| crystal | symmetry | method | remark | result | observed |
|---|---|---|---|---|---|
| Li5Ni7O12 | P1 | r2SCAN | the magnetic order is undecided | largest atomic moment 1.51 μB; magnetisation 0.17 T; size of the spin polarisation at Fermi level 61 %; lead of parallel spins over the best other order -3 meV per magnetic atom | - |
| Zr3MnFe8 | R3m | r2SCAN | - | largest atomic moment 3.71 μB; magnetisation 1.28 T; size of the spin polarisation at Fermi level 11 %; lead of parallel spins over the best other order 78 meV per magnetic atom | - |
| NbMo2O8 | C2/m | r²SCAN+rVV10 | the magnetic order is undecided | largest atomic moment 0.12 μB; magnetisation 0.03 T; size of the spin polarisation at Fermi level 20 % | - |
| Cu8Mn7FeO16 | P-1 | r²SCAN+U | the magnetic order is undecided | largest atomic moment 3.94 μB; magnetisation 0.03 T; lead of parallel spins over the best other order -26 meV per magnetic atom | - |
| Ba2CrN3 | Cmce | r2SCAN | - | largest atomic moment 0.58 μB; magnetisation 0.00 T; size of the spin polarisation at Fermi level 0.00 %; lead of parallel spins over the best other order -5 meV per magnetic atom | - |
| A15 Ta3Au | - | r²SCAN+rVV10 | the magnetic order is undecided | largest atomic moment 0.08 μB; magnetisation 0.07 T; size of the spin polarisation at Fermi level 3 %; lead of parallel spins over the best other order 1 meV per magnetic atom | - |
| Co2ZnSi | P4/mmm | r2SCAN | - | largest atomic moment 0.62 μB; magnetisation 0.00 T; size of the spin polarisation at Fermi level 0.00 %; lead of parallel spins over the best other order -13 meV per magnetic atom | - |
| ReIrGa2 | Fm-3m | r2SCAN | the magnetic order is undecided | largest atomic moment 0.12 μB; magnetisation 0.05 T; size of the spin polarisation at Fermi level 5 %; lead of parallel spins over the best other order 0.0 meV per magnetic atom | - |
| GdPdCd | P-62m | r2SCAN | the magnetic order is undecided | largest atomic moment 7.16 μB; magnetisation 1.33 T; size of the spin polarisation at Fermi level 19 %; lead of parallel spins over the best other order 3 meV per magnetic atom | net moment = 2.43 μB/atom (give or take 0.1, in a field of 5 T, at 4.2 K, by magnetisation measurements) |
| Mn5In2Si | I4/mmm | r2SCAN | the magnetic order is undecided | largest atomic moment 3.69 μB; magnetisation 0.28 T; size of the spin polarisation at Fermi level 3 %; lead of parallel spins over the best other order -150 meV per magnetic atom | - |
| CaLaBi | I4/mmm | r2SCAN | - | largest atomic moment 0.10 μB; magnetisation 0.00 T; size of the spin polarisation at Fermi level 0.00 %; lead of parallel spins over the best other order -23 meV per magnetic atom | - |
| NpSe2Br2 | P-1 | r²SCAN+rVV10 | - | largest atomic moment 3.21 μB; magnetisation 0.00 T; lead of parallel spins over the best other order -16 meV per magnetic atom | - |